DFT results

| formula | symmetry | system | functional | remark | result | measured |
|---|---|---|---|---|---|---|
| S3 Se3 Sn1 Zr2 | P3m1 | - | r²SCAN+rVV10 | - | electron effective mass 0.47 electron masses | - |
| Nb6C5P | P-31m | - | PBEsol | - | volume 11.7 Å³ per atom | - |
| Be1 Te7 Zn6 | R3 | - | HSE06 | - | calculated smallest direct gap 2.447 eV; hole mass (harmonic mean over directions) 0.249 m_e | - |
| Cd4 Hg2 Se1 Te5 | Cm | at 2 GPa | HSE06 | - | calculated smallest direct gap 0.962 eV | - |
| Al1 B1 Mn1 O6 Sn1 | R3 | - | r2SCAN | - | largest spin moment on one atom 4.494 μB | - |
| Co2 Ni1 Ru1 | Cm | at 16 GPa | MACE-MPA-0 (machine-learned potential) | - | volume 11.1 Å³ per atom | - |
| Cd2 Cu4 Ge1 S8 Si1 | Amm2 | on the lattice of Cu4Zn2SiGeS8 | r2SCAN | - | hole mass (harmonic mean over directions) 0.511 m_e | - |
| Ni2 Pd1 Pt1 Si4 Zr4 | Pm | - | HSE06 | - | calculated band gap 0.96 eV | - |
| Ag2 Hg1 Se1 Si1 Te3 | Cm | - | r2SCAN | - | hole mass (harmonic mean over directions) 0.184 m_e | - |
| Mg2Pb3Se3S2 | Imm2 | +0.75% uniaxial strain along [100] | HSE06 | - | lattice constant a 4.081 Å; lattice constant b 5.915 Å; lattice constant c 20.71 Å; density 6.450 g/cm³; mean distance to the nearest neighbour 2.780 Å; shortest distance from Pb to its first shell of neighbours 2.842 Å | - |
| Al2 Ga4 P1 Sb5 | P3m1 | +0.75% uniaxial strain along [1-100] | HSEsol | - | calculated smallest direct gap 0.347 eV | - |
| chalcopyrite ZnSnAs2 | I-42d | - | HSE06 | - | lattice constant a 5.880 Å; lattice constant c 11.78 Å; density 5.445 g/cm³; mean distance to the nearest neighbour 2.516 Å; shortest distance from As to its first shell of neighbours 2.483 Å; longest distance from As to its first shell of neighbours 2.616 Å | a = 5.851, c = 11.704 Å (chalcopyrite, 298 K), density 5.53 g/cm³ (chalcopyrite, pycnometric) |
| Cr2 La1 Si2 | I4/mmm | - | PBEsol | - | lattice constant a 4.015 Å; lattice constant c 10.68 Å; density 5.767 g/cm³; mean distance to the nearest neighbour 2.576 Å; shortest distance from La to its first shell of neighbours 3.115 Å; longest distance from La to its first shell of neighbours 3.341 Å | - |
| FeCo2Ni9 | P4/mmm | at 2 GPa | HSE06 | doubtful: the cells may be in different spin or electronic states, so their differences needn't come from the stated change | density of states within about 0.4 eV of the Fermi level 0.276 states/eV per atom; spin polarisation near the Fermi level -20.28 %; largest spin moment on one atom 3.439 μB | - |
| Ag7 Al1 | Fmmm | - | EAM (force field) | without LO-TO splitting | highest zone-center phonon 227 cm⁻¹ | - |
| calcium scandate | Pnma | +1.5% uniaxial strain along [010] | rigid-ion Morse (force field) | - | volume 11.9 Å³ per atom | unstrained CaSc2O4 (Pnma): volume 12.20 Å³/atom (diffraction) |
| Ru5Si3 | Cmmm | on the lattice of Co5Si3 | r2SCAN | - | density of states within about 0.2 eV of the Fermi level 0.873 states/eV per atom | - |
| Pd2 Yb1 | Fd-3m | - | PBEsol | doubtful: two programs disagree under PBEsol | volume 18.1 Å³ per atom | - |
| Hf3Ni3Ge2Si | P-62m | - | r2SCAN | - | volume 14.9 Å³ per atom | - |
| In1 Sb1 Se4 | P-1 | - | HSE06+D3(BJ) | - | calculated band gap 0.00 eV | - |
| tin telluride | P63/mmc | started as NiAs type | PBEsol | - | calculated band gap 0.00 eV | SnTe (NaCl type, Fm-3m): band gap 0.3 eV |
| Ni3 Pt1 Sr2 | R-3m | - | r2SCAN | - | elastic constant C33 154.0 GPa; elastic constant C44 37.76 GPa; Poisson's ratio (Hill average) 0.327; longitudinal speed of sound in a polycrystal 4.118 km/s; transverse speed of sound in a polycrystal 2.089 km/s; elastic Debye temperature 268.8 K | - |
| MgHg2Zn2Te5 | R3m | R3m order with 36% unlike pairs | PET-OMat-S (machine-learned potential) | - | formation energy -0.41 eV per atom | - |
| Fe1 Mn2 O9 Sr3 | P3m1 | - | PBEsol+DMFT | - | largest lasting moment of a d shell in the paramagnet 3.530 μB; largest instantaneous moment of a d shell 3.714 μB | - |